Calculated properties

Y3Sc2InN6 (space group Cmmm) / DFT (LDA) / mean electron mass: 0.23 electron masses
hexagonal Ti<sub>2</sub>Al(10-10) (space group P6<sub>3</sub>/mmc), film 3.9 angstroms in thickness / HSE12s / computed band gap: 0.0 eV
monoclinic Pd<sub>5</sub>Au<sub>2</sub>Te (space group C2/m) / DFT-r2SCAN / lattice constant a: 5.854 Å / lattice constant b: 5.855 Å / lattice constant c: 8.180 Å
tetragonal K<sub>2</sub>PtH<sub>4</sub>(100) (space group P4<sub>2</sub>/mnm), film 11.1 angstroms in thickness / DFT-r2SCAN / electron affinity: 1.5 eV
CoAgCu2 (space group R3m), (11-20) surface, 3.9 Å film / DFT-PBEsol / computed band gap: 0.0 eV
rhombohedral In<sub>3</sub>GaAsSb<sub>3</sub> (space group R3m), substitutional Si on the In site (SiIn) (next to 3 As and 1 Sb), 1-in-12 replacement / DFT (LDA) (remark: doubtful: it includes the strain energy of another functional's geometry) / substitution energy: 1.3 eV
monoclinic Fe<sub>3</sub>Pt<sub>5</sub>Ni<sub>2</sub> (space group P2/m) / DFT-r2SCAN / lattice constant a: 6.092 Å / lattice constant b: 3.660 Å / lattice constant c: 6.100 Å / density: 15.39 g/cm³ / mean distance to the nearest neighbour: 2.643 Å / β of the conventional cell: 90.37 °
monoclinic Ba<sub>4</sub>PtAg<sub>2</sub>(110) (space group C2/m), film 9.0 angstroms in thickness / r2SCAN+D3(BJ)-ATM / surface energy: 0.6 J/m²
EuCdSn (space group P63mc), Ga substituting for Sn, 1 in 12 / BEEF-vdW (remark: doubtful) / density of states within about 0.4 eV of the Fermi level: 2.225 states/eV per atom
cubic LaPt<sub>4</sub>Ag (space group F-43m), substitutional Cd on the Ag site (CdAg), 1-in-4 replacement / DFT-r2SCAN / substitution energy: -0.7 eV
Cu2Sb-type MnAlGe (space group P4/nmm), Au substituting for Ge, 1 in 8 / DFT-PBEsol / lattice constant a: 3.829 Å / lattice constant c: 5.937 Å / mean distance from the doped site to its 9 nearest neighbours: 2.610 Å / change in volume per atom: 0.935 %
monoclinic Ni<sub>3</sub>Si<sub>4</sub>(001) (space group C2/m), film 13.5 angstroms in thickness / DFT-r2SCAN / mean distance to the nearest neighbour: 2.280 Å / distance between the film's outermost nuclei: 11.88 Å / shortest distance between two atoms: 2.208 Å
monoclinic In<sub>2</sub>Ga<sub>2</sub>P<sub>3</sub>As (space group Cm) / DFT-HSE06 / computed smallest direct gap: 1.247 eV
orthorhombic BaSr<sub>2</sub>FeO<sub>5</sub>(010) (space group Immm), film 5.8 angstroms in thickness / DFT-HSE06 / ionization potential: 5.7 eV
SnTeS4 (space group C2/m), sheet, 5 layers / r2SCAN+D3(BJ) (remark: doubtful) / mean electron mass: 0.40 electron masses
FeCuO (space group P4/nmm), (110) surface, 8.0 Å film / DFT-r2SCAN (remark: not the ground state) / density of states within about 0.2 eV of the Fermi level: 0.408 states/eV per atom / spin polarisation near the Fermi level: -55.59 % / largest spin moment on one atom: 3.606 μB
tetragonal Ga<sub>2</sub>S<sub>2</sub>Te (space group I4<sub>1</sub>md) / DFT-PBEsol / computed band gap: 2.0 eV
rutile TiO2 (space group P42/mnm) / DFT-HSE06 / volume: 10 Å³ per atom [measured: volume = 10.38 Å³/atom (diffraction)]
rhombohedral In<sub>2</sub>S (space group R-3m), substitutional Cd on the In site (CdIn) (3-fold site), 1-in-16 replacement / PET-OMAD-S (machine-learned potential) / substitution energy: -0.1 eV
orthorhombic CuAsSe<sub>2</sub>(100) (space group Pna2<sub>1</sub>), film 3.8 angstroms in thickness / DFT-HSE06 / surface energy: 0.1 J/m²
RuIrS4 (space group P21/c) / MACE-MPA-0 (machine-learned potential) / energy of formation: -0.5 eV per atom
tetragonal Ba<sub>2</sub>SrCaBi<sub>2</sub> (space group P-4m2) / DFT-HSE06 / density of states within about 0.4 eV of the Fermi level: 1.012 states/eV per atom / energy of mixing from BaCaBi and BaSrBi in the P4/nmm structure: 6.525 meV/atom
monoclinic PtSe<sub>2</sub>Br<sub>2</sub> (space group C2/m), two-dimensional (2D) nanosheet, 3L / r2SCAN+D3(BJ) / ionization potential: 6.3 eV
rutile GeO2 (space group P42/mnm), Pd substituting for Ge, 1 in 16 / DFT-PBEsol / substitution energy: 4.1 eV
trigonal Ga<sub>5</sub>Al<sub>3</sub>Te<sub>3</sub>Se<sub>5</sub> (space group P3m1), substitutional Bi on the Se site (BiSe) (site 5 of 5), 1-in-15 replacement / r2SCAN+D3(BJ) / substitution energy: 2.1 eV
tetragonal ScAg<sub>5</sub> (space group P4/mmm), substitutional Cd on the Ag site (CdAg) (next to 10 Ag), 1-in-20 replacement / DFT-r2SCAN / density of states within about 0.4 eV of the Fermi level: 0.410 states/eV per atom
cubic FrMnF<sub>3</sub> (space group Pm-3m), substitutional Cu on the Mn site (CuMn), 1-in-6 replacement / DFT-PBEsol / net spin moment of the cell: 4 μB / largest spin moment on one atom: 4.341 μB
hexagonal La<sub>2</sub>Zn<sub>6</sub>Ge<sub>3</sub>(10-10) (space group P-62m), film 13.2 angstroms in thickness / DFT-PBEsol / work function: 3.3 eV
Mg2Zn3S5 (space group I-4m2), neutral S vacancy (site 1 of 3), 50-atom cell / DFT-HSE06 / computed widest gap near the Fermi level: 2.926 eV / computed gap between filled and empty levels: 2.926 eV
monoclinic Tl<sub>5</sub>F<sub>3</sub>Br<sub>2</sub> (space group C2/m), substitutional S on the Br site (SBr), doped with 25% sulfur / DFT-r2SCAN (remark: doubtful) / net spin moment of the cell: 0.998 μB / largest spin moment on one atom: 0.260 μB
ZrTi2Pt2NiGe3 (space group Cm) / r2SCAN+rVV10 / energy of formation: -0.9 eV per atom
BaSrCu2O3 (space group P-1) / DFT-PBEsol / computed band gap: 1.7 eV